Task: estimate the r2SCAN+rVV10 result for CsAu2PS4 (space group C2).
Answer: cell volume per atom 25.5 A^3/atom

Task: estimate the r2SCAN+D4 result for orthorhombic SbOBr (antimony oxybromide) (space group Cmcm).
Answer: cell volume per atom 23.5 A^3/atom

Task: estimate the r2SCAN+rVV10 result for orthorhombic Ba2Ge2Se5 (space group Pnma).
Answer: cell volume per atom 29.4 A^3/atom

As measured, Bi3ClO4 (C2/c) has a volume of 18.66 Å³/atom (293 K, diffraction).
Task: estimate the r2SCAN+rVV10 result for tetragonal Bi3ClO4 (space group P4/mmm).
Answer: cell volume per atom 17.2 A^3/atom

Q: What does PBE give for InSn3Te4 (space group Pm-3m)?
A: The cell volume per atom is 32.5 A^3/atom.

Q: What does r2SCAN give for Cd(OH)F (space group Pmn21)?
A: The cell volume per atom is 11.5 A^3/atom.

Q: What does r2SCAN give for tetragonal H2IrMg2 (space group I4/mmm)?
A: The cell volume per atom is 12.8 A^3/atom.

Task: estimate the r2SCAN result for rhombohedral Ni3Si4W (space group R3).
Answer: cell volume per atom 12.1 A^3/atom